Simulation summary

tetragonal PbTiO3, [001] axis strained uniaxially by -0.8% | DFT (PBE) (remark: without LO-TO splitting) | ω_max(Γ): 747 cm^-1 [observed: unstrained PbTiO3 (tetragonal, P4mm): highest zone-centre phonon 794 cm⁻¹ (single crystal, A1(LO3) mode, Raman)]
RbFe2Bi2 in I4/mmm, ferromagnetic order | r2SCAN meta-GGA (remark: doubtful: it includes the strain energy of another functional's geometry) | E_form: 0.09 eV/atom
2H-WSe2 in P63/mmc, +3% shear strain between [1-100] and [0001] | DFT (PBE) | hole effective mass (harmonic mean over directions): 0.827 m0 [observed: WSe2 (monolayer, P63/mmc): hole mass 0.45 m_e (monolayer, temperature dependence of Shubnikov-de Haas oscillation amplitude)]
ScInGa2O6 in Cm, biaxial ε_∥ = +2%, (001) plane | DFT (PBEsol) | d_max from O to its first coordination shell: 2.235 Å | strain component in the direction normal to (001): -1.663 %